First-principles data

[Boltzmann equation in r²SCAN+D4] Bi2Se2S (R-3m): share of the lattice thermal conductivity that is tunnelling between modes at 300 K by the Boltzmann equation in r2SCAN = 6.91 %, mean lattice thermal conductivity at 300 K by the Boltzmann equation in r2SCAN = 2.26 W/(m K), mean width of the phonons, as a share of their frequency, at 300 K by the Boltzmann equation in r2SCAN = 3.46 %, lattice thermal conductivity in its worst direction at 300 K by the Boltzmann equation in r2SCAN = 0.88 W/(m K), ratio of the best direction's lattice thermal conductivity to the worst's at 300 K by the Boltzmann equation in r2SCAN = 3.36
[Boltzmann equation in r²SCAN+rVV10] InGa2P3 (indium gallium phosphide) (Cc): share of the lattice thermal conductivity that is tunnelling between modes at 300 K by the Boltzmann equation in r2SCAN = 0.23 %, ratio of the best direction's lattice thermal conductivity to the worst's at 300 K by the Boltzmann equation in r2SCAN = 1.14, lattice thermal conductivity in its worst direction at 300 K by the Boltzmann equation in r2SCAN = 36.49 W/(m K), mean width of the phonons, as a share of their frequency, at 300 K by the Boltzmann equation in r2SCAN = 0.32 %, mean lattice thermal conductivity in r2SCAN with dispersion forces at 300 K = 38.4 W/(m K)
[Boltzmann equation in r²SCAN+rVV10] zirconium triselenide (P21/m): share of the lattice thermal conductivity that is tunnelling between modes at 300 K by the Boltzmann equation in r2SCAN = 2.01 %, ratio of the best direction's lattice thermal conductivity to the worst's at 300 K by the Boltzmann equation in r2SCAN = 8.54, lattice thermal conductivity in its worst direction at 300 K by the Boltzmann equation in r2SCAN = 0.93 W/(m K), mean width of the phonons, as a share of their frequency, at 300 K by the Boltzmann equation in r2SCAN = 2.16 %, mean lattice thermal conductivity in r2SCAN with dispersion forces at 300 K = 4.5 W/(m K) [experiment: thermal conductivity 5.4 W/(m K) (polycrystal, 82% dense, 300 K, PPMS)]
[Boltzmann equation in r²SCAN] PrGeH (Cmcm): share of the lattice thermal conductivity that is tunnelling between modes at 300 K by the Boltzmann equation in r2SCAN = 0.74 %, mean width of the phonons, as a share of their frequency, in r2SCAN at 300 K = 0.7 %
[Boltzmann equation in r²SCAN] La2C2Te (C2/c): share of the lattice thermal conductivity that is tunnelling between modes at 300 K by the Boltzmann equation in r2SCAN = 3.74 %, mean width of the phonons, as a share of their frequency, at 300 K by the Boltzmann equation in r2SCAN = 2.39 %
[Boltzmann equation in r²SCAN] CdZn3Se4 (cadmium zinc selenide) (P-43m): share of the lattice thermal conductivity that is tunnelling between modes at 300 K by the Boltzmann equation in r2SCAN = 1.85 %, ratio of the best direction's lattice thermal conductivity to the worst's at 300 K by the Boltzmann equation in r2SCAN = 1.00, lattice thermal conductivity in its worst direction at 300 K by the Boltzmann equation in r2SCAN = 8.30 W/(m K), mean width of the phonons, as a share of their frequency, at 300 K by the Boltzmann equation in r2SCAN = 1.32 %, mean lattice thermal conductivity in r2SCAN at 300 K = 8.3 W/(m K)
[Boltzmann equation in r²SCAN+rVV10] Pb2EuI6 (lead europium iodide) (R-3m): share of the lattice thermal conductivity that is tunnelling between modes at 300 K by the Boltzmann equation in r2SCAN = 9.17 %, mean width of the phonons, as a share of their frequency, at 300 K by the Boltzmann equation in r2SCAN = 4.34 %
[Boltzmann equation in r²SCAN] ilmenite-type ZnGeO3 (R-3): share of the lattice thermal conductivity that is tunnelling between modes at 300 K by the Boltzmann equation in r2SCAN = 3.87 %, ratio of the lattice thermal conductivity in r2SCAN at 300 K in the best direction to that in the worst = 1.49, lattice thermal conductivity in r2SCAN at 300 K in the worst direction = 7.15 W/(m K), mean width of the phonons, as a share of their frequency, in r2SCAN at 300 K = 1.8 %, mean lattice thermal conductivity at 300 K by the Boltzmann equation in r2SCAN = 9.49 W/(m K)
[Boltzmann equation in r²SCAN+rVV10] AgCdGaTe3 (silver cadmium gallium telluride) (Cm): share of the lattice thermal conductivity that is tunnelling between modes at 300 K by the Boltzmann equation in r2SCAN = 4.38 %, ratio of the lattice thermal conductivity in r2SCAN with dispersion forces at 300 K in the best direction to that in the worst = 1.32, lattice thermal conductivity in r2SCAN with dispersion forces at 300 K in the worst direction = 1.42 W/(m K), mean width of the phonons, as a share of their frequency, in r2SCAN with dispersion forces at 300 K = 3.4 %, mean lattice thermal conductivity at 300 K by the Boltzmann equation in r2SCAN = 1.60 W/(m K)
[Boltzmann equation in r²SCAN] olivine-type Ca2SiSe4: share of the lattice thermal conductivity that is tunnelling between modes at 300 K by the Boltzmann equation in r2SCAN = 8.00 %, ratio of the best direction's lattice thermal conductivity to the worst's at 300 K by the Boltzmann equation in r2SCAN = 1.88, lattice thermal conductivity in its worst direction at 300 K by the Boltzmann equation in r2SCAN = 1.65 W/(m K), mean width of the phonons, as a share of their frequency, at 300 K by the Boltzmann equation in r2SCAN = 1.70 %, mean lattice thermal conductivity in r2SCAN at 300 K = 2.4 W/(m K)
[Boltzmann equation in r²SCAN] lutetium(III) telluride (Fddd): share of the lattice thermal conductivity that is tunnelling between modes at 300 K by the Boltzmann equation in r2SCAN = 6.68 %, ratio of the best direction's lattice thermal conductivity to the worst's at 300 K by the Boltzmann equation in r2SCAN = 1.15, lattice thermal conductivity in its worst direction at 300 K by the Boltzmann equation in r2SCAN = 2.20 W/(m K), mean width of the phonons, as a share of their frequency, at 300 K by the Boltzmann equation in r2SCAN = 1.21 %, mean lattice thermal conductivity in r2SCAN at 300 K = 2.3 W/(m K)
[Boltzmann equation in r²SCAN+rVV10] PbGeSe2 (Pm): share of the lattice thermal conductivity that is tunnelling between modes at 300 K by the Boltzmann equation in r2SCAN = 7.29 %, ratio of the best direction's lattice thermal conductivity to the worst's at 300 K by the Boltzmann equation in r2SCAN = 1.95, lattice thermal conductivity in its worst direction at 300 K by the Boltzmann equation in r2SCAN = 1.11 W/(m K), mean width of the phonons, as a share of their frequency, at 300 K by the Boltzmann equation in r2SCAN = 4.76 %, mean lattice thermal conductivity in r2SCAN with dispersion forces at 300 K = 1.6 W/(m K)
[Boltzmann equation in r²SCAN+rVV10] HgCd2Se2S (Cmc21): share of the lattice thermal conductivity that is tunnelling between modes at 300 K by the Boltzmann equation in r2SCAN = 11.23 %, ratio of the best direction's lattice thermal conductivity to the worst's at 300 K by the Boltzmann equation in r2SCAN = 1.35, lattice thermal conductivity in its worst direction at 300 K by the Boltzmann equation in r2SCAN = 0.80 W/(m K), mean width of the phonons, as a share of their frequency, at 300 K by the Boltzmann equation in r2SCAN = 3.63 %, mean lattice thermal conductivity at 300 K by the Boltzmann equation in r2SCAN = 0.95 W/(m K)
[Boltzmann equation in r²SCAN+rVV10] rhombohedral cadmium titanate: share of the lattice thermal conductivity that is tunnelling between modes at 300 K by the Boltzmann equation in r2SCAN = 5.84 %, ratio of the best direction's lattice thermal conductivity to the worst's at 300 K by the Boltzmann equation in r2SCAN = 1.17, lattice thermal conductivity in its worst direction at 300 K by the Boltzmann equation in r2SCAN = 6.11 W/(m K), mean width of the phonons, as a share of their frequency, at 300 K by the Boltzmann equation in r2SCAN = 2.66 %, mean lattice thermal conductivity in r2SCAN with dispersion forces at 300 K = 6.81 W/(m K)
[Boltzmann equation in r²SCAN] hexagonal gallium nitride: share of the lattice thermal conductivity that is tunnelling between modes at 300 K by the Boltzmann equation in r2SCAN = 0.02 %, ratio of the best direction's lattice thermal conductivity to the worst's at 300 K by the Boltzmann equation in r2SCAN = 1.01, lattice thermal conductivity in its worst direction at 300 K by the Boltzmann equation in r2SCAN = 229.87 W/(m K), mean width of the phonons, as a share of their frequency, at 300 K by the Boltzmann equation in r2SCAN = 0.17 %, mean lattice thermal conductivity in r2SCAN at 300 K = 230.5 W/(m K) [experiment: thermal conductivity 195 W/(m K) (300 K, handbook value)]
[Boltzmann equation in r²SCAN] CuGa2AsTe2 (I-4m2): share of the lattice thermal conductivity that is tunnelling between modes at 300 K by the Boltzmann equation in r2SCAN = 0.49 %, ratio of the best direction's lattice thermal conductivity to the worst's at 300 K by the Boltzmann equation in r2SCAN = 1.68, lattice thermal conductivity in its worst direction at 300 K by the Boltzmann equation in r2SCAN = 9.09 W/(m K), mean width of the phonons, as a share of their frequency, at 300 K by the Boltzmann equation in r2SCAN = 0.73 %, mean lattice thermal conductivity in r2SCAN at 300 K = 13.2 W/(m K)
[Boltzmann equation in r²SCAN+rVV10] CaTe (F-43m): share of the lattice thermal conductivity that is tunnelling between modes at 300 K by the Boltzmann equation in r2SCAN = 1.80 %, ratio of the best direction's lattice thermal conductivity to the worst's at 300 K by the Boltzmann equation in r2SCAN = 1.00, lattice thermal conductivity in its worst direction at 300 K by the Boltzmann equation in r2SCAN = 2.71 W/(m K), mean width of the phonons, as a share of their frequency, at 300 K by the Boltzmann equation in r2SCAN = 2.14 %, mean lattice thermal conductivity in r2SCAN with dispersion forces at 300 K = 2.71 W/(m K)
[Boltzmann equation in r²SCAN+rVV10] Rb2Sn2O3 (I213): share of the lattice thermal conductivity that is tunnelling between modes at 300 K by the Boltzmann equation in r2SCAN = 15.25 %, ratio of the best direction's lattice thermal conductivity to the worst's at 300 K by the Boltzmann equation in r2SCAN = 1.00, lattice thermal conductivity in its worst direction at 300 K by the Boltzmann equation in r2SCAN = 1.35 W/(m K), mean width of the phonons, as a share of their frequency, at 300 K by the Boltzmann equation in r2SCAN = 4.60 %, mean lattice thermal conductivity at 300 K by the Boltzmann equation in r2SCAN = 1.35 W/(m K)
[Boltzmann equation in r²SCAN+rVV10] Mg3ZnO4 (magnesium zinc oxide) (Pm-3m): share of the lattice thermal conductivity that is tunnelling between modes at 300 K by the Boltzmann equation in r2SCAN = 2.60 %, ratio of the best direction's lattice thermal conductivity to the worst's at 300 K by the Boltzmann equation in r2SCAN = 1.00, lattice thermal conductivity in its worst direction at 300 K by the Boltzmann equation in r2SCAN = 25.02 W/(m K), mean width of the phonons, as a share of their frequency, at 300 K by the Boltzmann equation in r2SCAN = 1.41 %, mean lattice thermal conductivity at 300 K by the Boltzmann equation in r2SCAN = 25.02 W/(m K)
[Boltzmann equation in r²SCAN] CdAl4As4Se (R3m): share of the lattice thermal conductivity that is tunnelling between modes at 300 K by the Boltzmann equation in r2SCAN = 0.64 %, ratio of the best direction's lattice thermal conductivity to the worst's at 300 K by the Boltzmann equation in r2SCAN = 3.84, lattice thermal conductivity in its worst direction at 300 K by the Boltzmann equation in r2SCAN = 5.53 W/(m K), mean width of the phonons, as a share of their frequency, at 300 K by the Boltzmann equation in r2SCAN = 0.62 %, mean lattice thermal conductivity in r2SCAN at 300 K = 16.0 W/(m K)
[Boltzmann equation in r²SCAN] SrZn2BeO4 (strontium zinc beryllium oxide) (I-42m): share of the lattice thermal conductivity that is tunnelling between modes at 300 K by the Boltzmann equation in r2SCAN = 4.76 %, ratio of the best direction's lattice thermal conductivity to the worst's at 300 K by the Boltzmann equation in r2SCAN = 1.59, lattice thermal conductivity in its worst direction at 300 K by the Boltzmann equation in r2SCAN = 5.21 W/(m K), mean width of the phonons, as a share of their frequency, at 300 K by the Boltzmann equation in r2SCAN = 1.96 %, mean lattice thermal conductivity at 300 K by the Boltzmann equation in r2SCAN = 7.27 W/(m K), mean lattice thermal conductivity in r2SCAN at 300 K in grains of 20 nm = 3.32 W/(m K)
[Boltzmann equation in r²SCAN+rVV10] ZnAs2 (P21/c): share of the lattice thermal conductivity that is tunnelling between modes at 300 K by the Boltzmann equation in r2SCAN = 1.69 %, ratio of the best direction's lattice thermal conductivity to the worst's at 300 K by the Boltzmann equation in r2SCAN = 1.38, lattice thermal conductivity in its worst direction at 300 K by the Boltzmann equation in r2SCAN = 9.33 W/(m K), mean width of the phonons, as a share of their frequency, at 300 K by the Boltzmann equation in r2SCAN = 1.06 %, mean lattice thermal conductivity at 300 K by the Boltzmann equation in r2SCAN = 10.73 W/(m K)
[Boltzmann equation in r²SCAN+rVV10] Sr14Sn3As12 (strontium tin arsenide) (R3): share of the lattice thermal conductivity that is tunnelling between modes at 300 K by the Boltzmann equation in r2SCAN = 23.46 %, ratio of the lattice thermal conductivity in r2SCAN with dispersion forces at 300 K in the best direction to that in the worst = 1.06, lattice thermal conductivity in r2SCAN with dispersion forces at 300 K in the worst direction = 0.96 W/(m K), mean width of the phonons, as a share of their frequency, in r2SCAN with dispersion forces at 300 K = 1.9 %, mean lattice thermal conductivity at 300 K by the Boltzmann equation in r2SCAN = 1.00 W/(m K)
[Boltzmann equation in r²SCAN+rVV10] Ga2SnTe (gallium tin telluride) (I-42d): share of the lattice thermal conductivity that is tunnelling between modes at 300 K by the Boltzmann equation in r2SCAN = 1.65 %, ratio of the best direction's lattice thermal conductivity to the worst's at 300 K by the Boltzmann equation in r2SCAN = 1.15, lattice thermal conductivity in its worst direction at 300 K by the Boltzmann equation in r2SCAN = 8.45 W/(m K), mean width of the phonons, as a share of their frequency, at 300 K by the Boltzmann equation in r2SCAN = 1.20 %, mean lattice thermal conductivity in r2SCAN with dispersion forces at 300 K = 9.29 W/(m K)
[Boltzmann equation in r²SCAN] Ag2In2TeSe3 (C2): share of the lattice thermal conductivity that is tunnelling between modes at 300 K by the Boltzmann equation in r2SCAN = 10.44 %, ratio of the lattice thermal conductivity in r2SCAN at 300 K in the best direction to that in the worst = 1.16, lattice thermal conductivity in r2SCAN at 300 K in the worst direction = 0.88 W/(m K), mean width of the phonons, as a share of their frequency, in r2SCAN at 300 K = 6.2 %, mean lattice thermal conductivity at 300 K by the Boltzmann equation in r2SCAN = 0.96 W/(m K)
[Boltzmann equation in r²SCAN] SrGaTaO5 (strontium gallium tantalum oxide) (C2/c): share of the lattice thermal conductivity that is tunnelling between modes at 300 K by the Boltzmann equation in r2SCAN = 10.30 %, ratio of the lattice thermal conductivity in r2SCAN at 300 K in the best direction to that in the worst = 1.77, lattice thermal conductivity in r2SCAN at 300 K in the worst direction = 3.13 W/(m K), mean width of the phonons, as a share of their frequency, in r2SCAN at 300 K = 2.6 %, mean lattice thermal conductivity at 300 K by the Boltzmann equation in r2SCAN = 4.16 W/(m K)
[Boltzmann equation in r²SCAN+rVV10] Mo2TcSe3I (P-1): share of the lattice thermal conductivity that is tunnelling between modes at 300 K by the Boltzmann equation in r2SCAN = 0.91 %, ratio of the best direction's lattice thermal conductivity to the worst's at 300 K by the Boltzmann equation in r2SCAN = 1.08, lattice thermal conductivity in its worst direction at 300 K by the Boltzmann equation in r2SCAN = 6.91 W/(m K), mean width of the phonons, as a share of their frequency, at 300 K by the Boltzmann equation in r2SCAN = 0.62 %, mean lattice thermal conductivity in r2SCAN with dispersion forces at 300 K = 7.21 W/(m K)
[Boltzmann equation in r²SCAN] Sr6HfO8 (strontium hafnium oxide) (Fm-3m): share of the lattice thermal conductivity that is tunnelling between modes at 300 K by the Boltzmann equation in r2SCAN = 6.78 %, ratio of the best direction's lattice thermal conductivity to the worst's at 300 K by the Boltzmann equation in r2SCAN = 1.00, lattice thermal conductivity in r2SCAN at 300 K in the worst direction = 4.83 W/(m K), mean width of the phonons, as a share of their frequency, at 300 K by the Boltzmann equation in r2SCAN = 2.75 %, mean lattice thermal conductivity at 300 K by the Boltzmann equation in r2SCAN = 4.83 W/(m K)
[Boltzmann equation in r²SCAN+rVV10] Mg2HgZnSe4 (magnesium mercury zinc selenide) (I-42m): share of the lattice thermal conductivity that is tunnelling between modes at 300 K by the Boltzmann equation in r2SCAN = 4.00 %, ratio of the best direction's lattice thermal conductivity to the worst's at 300 K by the Boltzmann equation in r2SCAN = 1.22, lattice thermal conductivity in its worst direction at 300 K by the Boltzmann equation in r2SCAN = 2.04 W/(m K), mean width of the phonons, as a share of their frequency, at 300 K by the Boltzmann equation in r2SCAN = 2.10 %, mean lattice thermal conductivity in r2SCAN with dispersion forces at 300 K = 2.34 W/(m K)
[Boltzmann equation in r²SCAN+rVV10] Ge2SiSe6 (C2/c): share of the lattice thermal conductivity that is tunnelling between modes at 300 K by the Boltzmann equation in r2SCAN = 14.14 %, ratio of the best direction's lattice thermal conductivity to the worst's at 300 K by the Boltzmann equation in r2SCAN = 1.43, lattice thermal conductivity in its worst direction at 300 K by the Boltzmann equation in r2SCAN = 0.89 W/(m K), mean width of the phonons, as a share of their frequency, at 300 K by the Boltzmann equation in r2SCAN = 2.18 %, mean lattice thermal conductivity at 300 K by the Boltzmann equation in r2SCAN = 1.02 W/(m K)
[Boltzmann equation in r²SCAN] Ca2HgZnS4 (I-42m): share of the lattice thermal conductivity that is tunnelling between modes at 300 K by the Boltzmann equation in r2SCAN = 11.00 %, ratio of the best direction's lattice thermal conductivity to the worst's at 300 K by the Boltzmann equation in r2SCAN = 1.96, lattice thermal conductivity in its worst direction at 300 K by the Boltzmann equation in r2SCAN = 1.03 W/(m K), mean width of the phonons, as a share of their frequency, at 300 K by the Boltzmann equation in r2SCAN = 3.10 %, mean lattice thermal conductivity in r2SCAN at 300 K = 1.68 W/(m K)
[Boltzmann equation in r²SCAN] NaPt2Se3 (sodium platinum selenide) (P63mc): share of the lattice thermal conductivity that is tunnelling between modes at 300 K by the Boltzmann equation in r2SCAN = 5.18 %, ratio of the best direction's lattice thermal conductivity to the worst's at 300 K by the Boltzmann equation in r2SCAN = 8.42, lattice thermal conductivity in its worst direction at 300 K by the Boltzmann equation in r2SCAN = 0.45 W/(m K), mean width of the phonons, as a share of their frequency, in r2SCAN at 300 K = 2.2 %, mean lattice thermal conductivity in r2SCAN at 300 K = 2.68 W/(m K)